Calculated properties

[PBE0@PBE] rhombohedral LaLuAl2O6 [R32], +3% biaxial strain in the (0001) plane, other dimensions held: computed minimum direct energy gap = 7.059 eV
[DFT (LDA)] CaCu5-type YCu5: atomic volume = 13.8 A^3/atom; vs expt.: volume 14.76 Å³/atom (diffraction)
[EAM (force field)] FeCoNi [I4mm]: polycrystalline shear modulus in the Voigt-Reuss-Hill approximation = 43.27 GPa, Young's modulus (Voigt–Reuss–Hill average) = 118.6 GPa, C11 = 157.6 GPa, C12 = 145.3 GPa, C13 = 152.0 GPa, C33 = 171.7 GPa; vs expt.: FeCoNi (alloy, Fm-3m): Young's modulus 174 GPa (isotropic average from single-crystal sound velocities); FeCoNi (Fm-3m): shear modulus 60 GPa (polycrystal)
[PBE+D3(BJ)] tetragonal ordered FeS0.25Te0.75 [P4mm]: net spin moment = 0.56 μB per atom